Calculated properties

## Sr3CaN2Br2 in Pm
DFT (PBEsol) results
E_f: -1.45 eV atom⁻¹

## Ge₂RuNbO₆ in R3, #146
HSE06 hybrid DFT results
magnetic moment: 0.10 Bohr magnetons per atom

## BaGeAs₂O₈ in C2/m, #12, +0.5% biaxial strain in the (001) plane
DFT (PBEsol) results
average volume per atom: 14.0 Å³ per atom

## Ca6SnPbNF in F-43m
B3LYP results
average volume per atom: 24.2 Å³ per atom

## Nb₂BAs in P6₃/mmc, #194
r2SCAN meta-GGA results
average volume per atom: 14.9 Å³ per atom

## In₅P₂AsN₂ in R3m, #160
r2SCAN meta-GGA results
lowest q = 0 optical phonon frequency ν_opt (minus sign if imaginary): 34.37 1/cm

## La4GePTe2 in P2/m
HSE06 hybrid DFT results
K0: 62 GPa

## SnMgGe₂O₆ in R3, #146
RPA@r²SCAN results
E_f: -1.91 eV atom⁻¹

## La2Ni8PtSi in Immm
HSE06 hybrid DFT results
average volume per atom: 14.5 Å³ per atom

## AgSCO3F3 in R-3
r²SCAN+D3(BJ) results
unit-cell parameter a: 5.192 Å
cell parameter along the c axis: 32.69 Å
mass density: 3.354 g/cm3
mean NN distance: 1.514 Å
avg. distance from Ag to its 6 NNs: 2.480 Å
experimental value: a = 5.312, c = 32.66 Å (100 K, diffraction)

## CdZn₃Pb₂O₆ in C2, #5
HISS+SOC results
lowest q = 0 optical phonon frequency ν_opt (minus sign if imaginary): -206.0 1/cm

## Sc6Sn2O in Fm-3m
r2SCAN meta-GGA results
average volume per atom: 19.9 Å³ per atom

## β-PtI₂
r2SCAN meta-GGA results
E_f: -0.37 eV atom⁻¹
experimental value: PtI2 (phase not stated): formation enthalpy -16.7 kJ/mol (298 K)

## Al₃InBAs₅ in R3m, #160
PET-OMat-S (machine-learned potential) results
K0: 67 GPa

## bcc Mo, +3% uniaxial strain along [001], other dimensions held
r2SCAN meta-GGA results
phonon contribution to the basal-plane electrical resistivity at 300 K: 6.220 uOhm cm
c-axis electron-phonon resistivity at 300 K: 6.326 uOhm cm
electron-phonon coupling constant λ: 0.448
electron MFP at 300 K: 12.01 nm
experimental value: unstrained Mo (Im-3m): resistivity 5.2 μΩ cm (bulk); unstrained Mo (bcc, Im-3m): resistivity 5 μΩ cm (298 K), electron–phonon coupling constant 0.41 (by McMillan's formula, from McMillan equation with mu* = 0.13)

## RuN₂ in Pnnm, #58
HSEsol results
calculated E_gap: 0.00 eV

## MnCa₂O₃ in P-3m1, #164
HSE06 hybrid DFT results
C44: 65.58 GPa
maximum local spin moment: 4.496 Bohr magnetons
VRH Poisson's ratio: 0.278
vL (polycrystal): 7.388 km/s
polycrystalline shear wave velocity: 4.096 km/s
elastic Debye temperature θD: 581.4 K

## AgCo₂Hf in P4/mmm, #123, on the lattice of HfCo2Cu
DFT (PBEsol) results
lowest q = 0 optical phonon frequency ν_opt (minus sign if imaginary): 135.7 1/cm

## InSr₃O in Pm-3m, #221
r2SCAN meta-GGA results
N(E) within ~0.2 eV of EF: 0.844 states/eV per atom
Drude ħω_p (rms average over x, y and z): 3.108 eV
direction-averaged resistivity scaling figure of merit (ρ0λ): 21.61 10⁻¹⁶ Ω m²

## HgMg₄SeTe₄ in Imm2, #44
optPBE-vdW results
E_f: -0.80 eV atom⁻¹

## YAlOSe2 in P4/nmm
DFT (PBEsol) results
calculated lowest direct bandgap: 1.178 eV

## GaAl₄Ni in P4/mmm, #123
PET-OMat-S (machine-learned potential) results
shear modulus (VRH average): 46.54 GPa
Young's modulus (Voigt–Reuss–Hill average): 118.3 GPa
C11: 155.7 GPa
C12: 51.18 GPa
C13: 59.50 GPa
C33: 124.1 GPa

## SiGeS₂Se₂ in Imma, #74
SevenNet-l3i5+D3(BJ) (machine-learned potential) results
remark: doubtful: it relaxed to a cell whose proportions differ from the given one's by over 8%
average volume per atom: 25.1 Å³ per atom

## Co₃Si in P6₃/mmc, #194, -1.2% uniaxial strain along [0001]
MS-B86bl results
calculated E_gap: 0.00 eV
experimental value: unstrained Co3Si (phase not stated): band gap 0 eV (metallic, no gap)